Computed values

tetragonal MgMnGe (space group I4mm) by SCAN+rVV10 → density of states within about 0.2 eV of the Fermi level 0.608 states/eV per atom, mean Fermi velocity 4.742 10⁵ m/s, spin polarisation near the Fermi level -56.11 %, largest spin moment on one atom 3.182 μB [experiment: MgMnGe (P4/nmm): ordered moment = 3.3 μB (for Mn, give or take 0.1, if the moments lie in the basal plane, at 2 K, by neutron diffraction)]